First-principles data

1. B2PAs (P-4m2, no. 115): GFN1-xTB (tight binding) computed widest gap near the Fermi level 1.608 eV, computed gap between filled and empty levels 1.608 eV
2. cubic SrTiO3 (Pm-3m), Fe substituting for Ti, 1 in 8: HSE06 (remark: doubtful) computed widest gap near the Fermi level 1.493 eV; vs expt.: undoped SrTiO3 (cubic perovskite, Pm-3m): band gap 3.2 eV
3. TlI (I4/mmm), under +1% of biaxial strain in the (001) plane: PBE0 computed widest gap near the Fermi level 3.760 eV, computed gap between filled and empty levels 3.760 eV; vs expt.: unstrained TlI (Cmcm): band gap 2.8 eV
4. Ba3ZrSn2O9 (P-3m1, no. 164), neutral barium vacancy defect (Vac_{Ba}) (site 2 of 2), 45-atom cell: r2SCAN computed widest gap near the Fermi level 3.420 eV, computed gap between filled and empty levels 0.000 eV
5. defect chalcopyrite CdAl2Te4 (I-4, no. 82), tin dopant on an aluminum site (Sn_{Al}) (site 2 of 2), 1 in 10: LDA computed widest gap near the Fermi level 0.847 eV, computed gap between filled and empty levels 0.000 eV
6. ordered Mo0.5W0.5O3 (P4mm, no. 99), neutral oxygen vacancy defect (Vac_{O}) (next to 1 W), 32-atom cell: PBEsol computed widest gap near the Fermi level 0.354 eV, computed gap between filled and empty levels 0.000 eV
7. GeBi2Te4 (R-3m, no. 166), antimony dopant on a tellurium site (Sb_{Te}) (6-fold site), 1 in 16: r2SCAN+rVV10 computed widest gap near the Fermi level 0.603 eV, computed gap between filled and empty levels 0.000 eV; vs expt.: undoped GeBi2Te4 (trigonal, R-3m): band gap 0.19 eV
8. Al2TeSe, As substituting for Te (site 3 of 3) in a sheet, 16.7% As: HSE03 computed widest gap near the Fermi level 1.253 eV, computed gap between filled and empty levels 0.639 eV, net spin moment of the cell 1 μB, largest spin moment on one atom 0.275 μB
9. SnO, sheet: PBEsol computed widest gap near the Fermi level 2.982 eV, computed gap between filled and empty levels 2.982 eV
10. rhombohedral CuScO2: PBE computed widest gap near the Fermi level 2.266 eV, computed gap between filled and empty levels 2.266 eV; vs expt.: optical gap 3.88 eV (3-layer polytype, powder, UV-vis absorption spectra)
11. cassiterite (SnO2), neutral oxygen interstitial (O_{i}), 24-atom cell: PBE0@PBE computed widest gap near the Fermi level 3.469 eV, computed gap between filled and empty levels 3.469 eV; vs expt.: undoped SnO2 (rutile, P42/mnm): band gap 3.8 eV (powder, UV-vis-NIR diffuse reflectance)
12. 4H-SiC, gallium dopant on a silicon site (Ga_{Si}) (site 2 of 2), 1 in 16: GFN1-xTB (tight binding) computed widest gap near the Fermi level 2.243 eV, computed gap between filled and empty levels 0.000 eV; vs expt.: undoped SiC (4H, P63mc): band gap 3.26 eV (300 K)